First-principles data

Rh₂WMg in P4/mmm, +4.5% (100) biaxial strain by PET-OMAD-S (machine-learned potential) (remark: without LO-TO splitting) -> ω_max(Γ) 227 cm-1
CdZr₂ in P6₃/mmc, lattice parameters set to Zr₂In values by DFT (r2SCAN) (remark: without LO-TO splitting) -> ω_max(Γ) 174 cm-1
Zr₂As in I4/mmm, under 8 GPa pressure by DFT (r2SCAN) (remark: without LO-TO splitting) -> ω_max(Γ) 288 cm-1
Au₃Hf₂ in P4/nmm by DFT (PBEsol) (remark: without LO-TO splitting) -> ω_max(Γ) 167 cm-1
SnIn₄O₈ in C2/m, -1.6% uniaxial deformation along [001] by DFT (r2SCAN) (remark: without LO-TO splitting) -> ω_max(Γ) 722 cm-1
BaMgHg2Al2 in P-3m1, on the lattice of BaMgAu2Al2 by hybrid DFT (HSE06) (remark: without LO-TO splitting) -> ω_max(Γ) 284 cm-1
MoSi2-type AlAu₂, -0.5% (001) biaxial strain by MACE-MPA-0 (machine-learned potential) (remark: without LO-TO splitting) -> ω_max(Γ) 176 cm-1
Heusler SnPd₂Ti by DFT (PBEsol) (remark: without LO-TO splitting) -> ω_max(Γ) 179 cm-1
SnSi3O8 in Cmmm by PET-OMAD-S (machine-learned potential) (remark: without LO-TO splitting) -> ω_max(Γ) 888 cm-1
ordered HgSi₀.₂₅Ge₀.₇₅Te in P3m1, -2.25% (0001) biaxial strain, out-of-plane dimension fixed by PET-OMat-S (machine-learned potential) (remark: without LO-TO splitting) -> ω_max(Γ) 223 cm-1
Pt₂PdFe in P4/mmm, -0.75% uniaxial deformation along [110] by PET-OMat-S (machine-learned potential) (remark: without LO-TO splitting) -> ω_max(Γ) 205 cm-1
SnHf₃O₈ in P4̄3m by DFT (r2SCAN) (remark: without LO-TO splitting) -> ω_max(Γ) 735 cm-1
ZnPt₃V₂ in P4/mmm, -1.5% uniaxial deformation along [001] by SevenNet-l3i5 (machine-learned potential) (remark: without LO-TO splitting) -> ω_max(Γ) 274 cm-1
In₂Pd in I4/mcm, +1.6% (100) biaxial strain, out-of-plane dimension fixed by DFT (PBEsol) (remark: without LO-TO splitting) -> ω_max(Γ) 190 cm-1
MgZnSi in P-62m by PET-OMAD-S (machine-learned potential) (remark: without LO-TO splitting) -> ω_max(Γ) 266 cm-1
2H-silicon carbide in P6₃mc, +1.6% (112̄0) biaxial strain by DFT (r2SCAN) (remark: without LO-TO splitting) -> ω_max(Γ) 814 cm-1; vs experimental value: unstrained SiC (3C (zinc blende), F-43m): highest zone-centre phonon = 797.5 cm⁻¹ (292 K, FTIR reflectance)
ordered Ba₀.₅Sr₀.₅Zn in P4/mmm by PET-MAD-S 1.6 (machine-learned potential) (remark: without LO-TO splitting) -> ω_max(Γ) 136 cm-1
L12 SnPd₃, +0.75% (111) biaxial strain by DFT-LDA (remark: without LO-TO splitting) -> ω_max(Γ) 212 cm-1
cubic aluminum phosphide, +2.4% uniaxial deformation along [111] by DFT (PBEsol) (remark: without LO-TO splitting) -> ω_max(Γ) 429 cm-1; vs experimental value: unstrained AlP (F-43m): zone-centre TO phonon = 54.6 meV, or 440 cm⁻¹ (300 K)
InSc₂Y₃N₆ in C2/m by DFT (PBEsol) (remark: without LO-TO splitting) -> ω_max(Γ) 588 cm-1
BaInGa3 in I-4m2, +1% biaxial strain in the (001) plane by DFT (r2SCAN) (remark: without LO-TO splitting) -> ω_max(Γ) 198 cm-1
PtRh₂Mo₃ in P6̄m2, lattice parameters set to Mo₃Rh₂Ni values by MACE-MPA-0 (machine-learned potential) (remark: without LO-TO splitting) -> ω_max(Γ) 238 cm-1
Ba2BiTaO6 in R-3, at 10 GPa by DFT (PBEsol) (remark: without LO-TO splitting) -> ω_max(Γ) 816 cm-1
ordered Ga₀.₅Al₀.₅P₀.₅Sb₀.₅ in Pmc2₁ by DFT (r2SCAN) (remark: without LO-TO splitting) -> ω_max(Γ) 431 cm-1
Sr4Te3 in R-3m, at 2 GPa by PET-OMat-S+D3(BJ) (machine-learned potential) (remark: without LO-TO splitting) -> ω_max(Γ) 159 cm-1
RbAuSeO2 in C2/c by DFT (PBEsol) (remark: without LO-TO splitting) -> ω_max(Γ) 638 cm-1
SiO2 in C2221, +1.5% uniaxial strain along [001] by DFT (PBEsol) (remark: without LO-TO splitting) -> ω_max(Γ) 1231 cm-1; vs experimental value: unstrained SiO2 (rutile (stishovite), P42/mnm): highest zone-centre phonon = 967 cm⁻¹ (Raman scattering)
SrCoO6Cl in P312 by PBEsol+U (remark: without LO-TO splitting) -> ω_max(Γ) 730 cm-1
Pb2ZnSe3 in Cc by DFT (PBEsol) (remark: without LO-TO splitting) -> ω_max(Γ) 206 cm-1
AgInSn in Ima2 by vdW-DF-C09 (remark: without LO-TO splitting) -> ω_max(Γ) 175 cm-1
SbNS₂Cl₆ in Immm, under 1.5 GPa pressure by PET-OMat-S+D3(BJ) (machine-learned potential) (remark: without LO-TO splitting) -> ω_max(Γ) 1503 cm-1
Zn₂Co₂Ge in P3̄m1 by DFT (PBEsol) (remark: without LO-TO splitting) -> ω_max(Γ) 296 cm-1